First-principles data

With HISS, we obtain for Pb2Cd2S3Te (space group Pm) a calculated lowest direct bandgap of 2.296 eV.

Calculations on the lithium aluminum sulfide LiAlS2 (space group P-3m1) with DFT-HSE06 yield a calculated lowest direct bandgap of 4.416 eV and a reciprocal of the direction-averaged inverse hole effective mass of 0.620 m_0.

With PBEsol0+SOC, we obtain for the lithium scandium niobium oxide LiSc2NbO6 (space group R3) (+4.5% biaxial strain in the (0001) plane) a calculated lowest direct bandgap of 5.946 eV, an E(ε) − E(0) of 45.54 meV atom⁻¹ and an average in-plane stress (tensile positive) of 13.70 GPa.

With DFT (LDA), we obtain for the magnesium mercury beryllium sulfide MgHgBeS3 (space group Imm2) (-1.5% biaxial strain in the (001) plane) a calculated lowest direct bandgap of 1.518 eV.

With PBEsol0, we obtain for N2OZr2 (space group C2/m) a calculated lowest direct bandgap of 4.274 eV.

Calculations on orthorhombic LaO3Sc (space group Pnma) with DFT-HSE06 yield a calculated lowest direct bandgap of 5.847 eV. As measured, it has a band gap of 6.0 eV (onset of optical conductivity).

With DFT-HSE06, we obtain for the potassium tantalum arsenide KTaAs2 (space group I-42d) (-0.8% biaxial strain in the (001) plane) a calculated lowest direct bandgap of 1.035 eV, an E(ε) − E(0) of 0.428 meV atom⁻¹ and an average in-plane stress (tensile positive) of -0.251 GPa.

Calculations on cubic perovskite AgF3Zn with mBJ yield a calculated lowest direct bandgap of 4.676 eV.

With DFT-HSE06, we obtain for Cu2GeS3 (space group Imm2) (remark: doubtful) a calculated lowest direct bandgap of 0.749 eV. In experiments on Cu2GeS3 (Cc), the band gap is 1.65 eV (powder, 295 K, quantum-efficiency edge).

Calculations on AgI3 (space group R-3m) with r²SCAN0 yield a calculated lowest direct bandgap of 1.869 eV.

Calculations on the tantalum ruthenium arsenide TaRuAs (space group F-43m) (+3% biaxial strain in the (111) plane, other dimensions held) with GW (G₀W₀@r²SCAN) yield a calculated lowest direct bandgap of 0.884 eV.

Calculations on Cd2Se2TeZn (space group I-4m2) with HSEsol yield a calculated lowest direct bandgap of 1.294 eV.